{"compound": "FeI2", "space_group": "P4/mmm", "system": "constrained to the CuI2 lattice", "experiment": "unstrained FeI2 (P-3m1): ordered moment 3.7 μB (for Fe)", "method": "LDA", "density of states within about 0.2 eV of the Fermi level [states/eV per atom]": 1.561, "mean Fermi velocity [10⁵ m/s]": 2.143, "spin polarisation near the Fermi level [%]": -84.57, "largest spin moment on one atom [μB]": 2.823}
{"compound": "RuOCl2", "system": "free-standing 2D crystal, under an in-plane biaxial strain of +2%", "method": "PBEsol", "density of states within about 0.2 eV of the Fermi level [states/eV per atom]": 0.288}
{"compound": "NiCu2Al5", "space_group": "Pmm2", "system": "constrained to the NiAg2Al5 lattice", "method": "PBE", "density of states within about 0.2 eV of the Fermi level [states/eV per atom]": 0.384}
{"compound": "RuNiCu", "space_group": "I4mm", "system": "ε_[100] = +0.5%, uniaxial", "method": "PBE", "density of states within about 0.2 eV of the Fermi level [states/eV per atom]": 1.283, "mean Fermi velocity [10⁵ m/s]": 2.731, "energy relative to the unstrained cell [meV/atom]": 0.205, "uniaxial stress, positive in tension [GPa]": 0.916}
{"compound": "Fe2Co3Pt3", "space_group": "P4mm", "system": "+1% uniaxial strain along [100], other dimensions held", "method": "LDA", "density of states within about 0.2 eV of the Fermi level [states/eV per atom]": 0.892, "spin polarisation near the Fermi level [%]": -30.19, "largest spin moment on one atom [μB]": 2.936}
{"compound": "Heusler Ru2MnSn", "method": "r2SCAN", "remark": "not the ground state", "density of states within about 0.2 eV of the Fermi level [states/eV per atom]": 0.790, "mean Fermi velocity [10⁵ m/s]": 3.102, "spin polarisation near the Fermi level [%]": 83.86, "shear modulus (Hill average) [GPa]": 102.9, "Young's modulus (Hill average) [GPa]": 264.2, "elastic constant C11 [GPa]": 306.2}
{"compound": "YNbCoAu", "space_group": "Amm2", "system": "at 3 GPa", "method": "LDA", "density of states within about 0.2 eV of the Fermi level [states/eV per atom]": 0.530, "mean Fermi velocity [10⁵ m/s]": 3.427}
{"compound": "PbBiGaTe4", "space_group": "I-4m2", "system": "on the lattice of PbBiSbTe4", "method": "PBEsol", "remark": "doubtful", "density of states within about 0.2 eV of the Fermi level [states/eV per atom]": 0.424}
{"compound": "ordered In0.5Ga0.5", "space_group": "R-3m", "method": "LAK", "remark": "doubtful", "density of states within about 0.2 eV of the Fermi level [states/eV per atom]": 0.328, "mean Fermi velocity [10⁵ m/s]": 15.17}
{"compound": "MgCNi3", "space_group": "Pm-3m", "system": "at 12 GPa", "method": "r2SCAN", "density of states within about 0.2 eV of the Fermi level [states/eV per atom]": 0.817}
{"compound": "CuGaSe2", "space_group": "P3m1", "method": "LDA", "density of states within about 0.2 eV of the Fermi level [states/eV per atom]": 0.172, "mean Fermi velocity [10⁵ m/s]": 2.605}
{"compound": "VNbS2Se2", "space_group": "P3m1", "method": "PBE", "density of states within about 0.2 eV of the Fermi level [states/eV per atom]": 0.606, "spin polarisation near the Fermi level [%]": -16.57, "largest spin moment on one atom [μB]": 0.908}
{"compound": "Ru3Si2", "space_group": "P-6m2", "method": "LAK", "density of states within about 0.2 eV of the Fermi level [states/eV per atom]": 0.895}
{"compound": "Li4NbO4", "space_group": "I4/m", "method": "PBEsol", "density of states within about 0.2 eV of the Fermi level [states/eV per atom]": 0.030}
{"compound": "ordered Ge0.75Sn0.25", "space_group": "P-4m2", "system": "under biaxial strain of -1% in the (100) plane", "method": "rSCAN", "density of states within about 0.2 eV of the Fermi level [states/eV per atom]": 0.028, "energy relative to the unstrained cell [meV/atom]": 2.214, "mean in-plane stress, positive in tension [GPa]": -1.393}
{"compound": "gamma′-Pt3Al", "system": "under biaxial strain of +1.6% in the (001) plane", "method": "PBEsol", "density of states within about 0.2 eV of the Fermi level [states/eV per atom]": 0.688, "mean Fermi velocity [10⁵ m/s]": 3.784, "energy relative to the unstrained cell [meV/atom]": 7.332, "mean in-plane stress, positive in tension [GPa]": 4.774}
{"compound": "IrCu", "space_group": "P-6m2", "method": "PBEsol", "density of states within about 0.2 eV of the Fermi level [states/eV per atom]": 1.168, "mean Fermi velocity [10⁵ m/s]": 3.013, "shear modulus (Hill average) [GPa]": 98.14, "Young's modulus (Hill average) [GPa]": 262.3, "elastic constant C11 [GPa]": 475.6, "elastic constant C12 [GPa]": 220.5}
{"compound": "InAg3O2", "space_group": "R-3m", "method": "PBEsol", "density of states within about 0.2 eV of the Fermi level [states/eV per atom]": 0.146}
{"compound": "Rb3Bi2", "space_group": "C2/c", "system": "constrained to the Cs3Bi2 lattice", "method": "PBEsol", "density of states within about 0.2 eV of the Fermi level [states/eV per atom]": 1.005}
{"compound": "CoNiCu2", "space_group": "P3m1", "system": "under biaxial strain of -2.4% in the (0001) plane, other dimensions fixed", "method": "PBEsol", "density of states within about 0.2 eV of the Fermi level [states/eV per atom]": 0.639, "spin polarisation near the Fermi level [%]": -33.60, "largest spin moment on one atom [μB]": 1.612, "energy relative to the unstrained cell [meV/atom]": 22.46, "mean in-plane stress, positive in tension [GPa]": -13.65}
{"compound": "NbP2", "space_group": "I4/mmm", "method": "PBEsol", "density of states within about 0.2 eV of the Fermi level [states/eV per atom]": 0.394, "mean Fermi velocity [10⁵ m/s]": 8.334, "shear modulus (Hill average) [GPa]": 118.9, "Young's modulus (Hill average) [GPa]": 293.1, "elastic constant C11 [GPa]": 335.7, "elastic constant C12 [GPa]": 103.6}
{"compound": "CSi3", "space_group": "P-4m2", "method": "PBEsol", "density of states within about 0.2 eV of the Fermi level [states/eV per atom]": 0.152, "mean Fermi velocity [10⁵ m/s]": 4.044}
{"compound": "WHfS2Te2", "space_group": "P-6m2", "method": "rev-vdW-DF2", "density of states within about 0.2 eV of the Fermi level [states/eV per atom]": 0.484}
{"compound": "Zr4CN3", "space_group": "R-3m", "method": "PBEsol", "density of states within about 0.2 eV of the Fermi level [states/eV per atom]": 0.296}